With PBE, we obtain for Pd2Ni2GeSi3 (space group Pm) (+0.75% biaxial strain in the (001) plane) a calculated E_gap of 0.00 eV.
With GLLB-SC, we obtain for BaSrTi2O6 (space group Fm-3m) (+1.5% biaxial strain in the (001) plane) a m_e* of 0.78 mₑ.
With PBEsol, we obtain for rhombohedral SnPb (space group R-3m) (+3% biaxial strain in the (10-10) plane) a N(E) within ~0.2 eV of E_F of 0.527 states/eV per atom, a Fermi-surface average of v_F of 12.96 10⁵ m/s and an average of the two in-plane principal stresses (tension taken as positive) of 1.009 GPa.
With WC, we obtain for a two-dimensional crystal of Mo3WSSe7 (remark: doubtful) an E_vac − E_VBM of 5.46 eV.
Calculations on a two-dimensional crystal of VTe2 (vanadium ditelluride) with PBE yield a N(E) within ~0.4 eV of E_F of 0.740 states/eV per atom, a spin polarisation near the Fermi level of 70.13 % and a maximum local spin moment of 1.590 μB.
Calculations on ferrite (iron) with PBE yield an average volume per atom of 11.5 Å³/atom. Measurements on it find a volume of 11.77 Å³/atom (300 K, diffraction).
Calculations on ilmenite-type magnesium titanate with PBEsol (remark: without LO-TO splitting) yield a highest Γ-point phonon frequency of 702 cm-1. Measurements on it find a highest zone-centre phonon of 714 cm⁻¹ (powder, 293 K, Raman spectroscopy).
With r2SCAN, we obtain for trigonal V3Co2Sr5O14 (space group P-3m1) a maximum local spin moment of 2.470 μB.
With PBE, we obtain for cubic AgLi (space group Pm-3m) (on the lattice of LiPt) a mean NN distance of 2.555 angstrom and an avg. NN distance at the Ag site (8 neighbors) of 2.555 angstrom.
With PBEsol, we obtain for Zr2MoRu3Si3 (space group Amm2) (-0.75% biaxial strain in the (001) plane) a N(E) within ~0.2 eV of E_F of 0.569 states/eV per atom, a total energy per atom referenced to zero strain of 2.146 meV/atom and an average of the two in-plane principal stresses (tension taken as positive) of -2.908 GPa.
Calculations on B1 tantalum carbide with optB86b-vdW yield a B_0 of 335 GPa. In the lab, it shows a bulk modulus of 344 GPa (room-temperature experiment of Brown et al. 1966).
With PBE, we obtain for cubic Rb3PBr6 (space group Fm-3m) an orientationally averaged effective hole mass (harmonic average) of 1.136 mₑ.
With PBEsol, we obtain for tetragonal CuInNi (space group I4mm) (at 3 GPa) an average volume per atom of 13.6 Å³/atom.
With PBE, we obtain for tetragonal Al2BiYO6 (space group I-42m) an E_f of -2.66 eV/atom.
With PBE, we obtain for orthorhombic In2GaY2As (space group Amm2) an average volume per atom of 23.6 Å³/atom.
With PBE, we obtain for α-zirconium (space group P63/mmc) a N(E) within ~0.2 eV of E_F of 1.013 states/eV per atom, a Fermi-surface average of v_F of 2.909 10⁵ m/s, a direction-averaged Drude plasma frequency of 4.129 eV, a free-carrier plasma energy in the ab plane of 3.953 eV, a free-carrier plasma energy in the c direction of 4.460 eV and an orientation-averaged ρλ product of 12.65 10⁻¹⁶ Ω m².
With PBEsol, we obtain for orthorhombic TiWO4 (space group Cmmm) a N(E) within ~0.2 eV of E_F of 0.616 states/eV per atom.
With PBE, we obtain for SrFe9As3P2 (space group P63/mmc) an E_f of -0.33 eV/atom.
With PBE, we obtain for tetragonal ZrTiPb2O6 (space group P4/mmm) an E_f of -2.35 eV/atom.
With PBEsol, we obtain for tetragonal Pb3STe2 (space group I4/mmm) (-2.4% uniaxial strain along [001]) a total energy per atom referenced to zero strain of 7.976 meV/atom and a uniaxial stress (+ tensile, − compressive) of -3.586 GPa.
With SevenNet-l3i5 (machine-learned potential), we obtain for trigonal InAu2CoSb (space group P3m1) an average volume per atom of 21.2 Å³/atom.
With rev-vdW-DF2, we obtain for Sc2Ge2Te5 (space group P-3m1) (+2.4% biaxial strain in the (0001) plane) an out-of-plane strain ε_⊥ for the (0001) orientation of -1.732 %.
With SevenNet-l3i5 (machine-learned potential), we obtain for Sr2ZrHfO6 (space group Pmm2) a B_0 of 144 GPa.
Calculations on trigonal AlP2N3 (space group P3m1) (on the lattice of AlB2N3) with PBE+D3(BJ) yield a N(E) within ~0.4 eV of E_F of 0.151 states/eV per atom.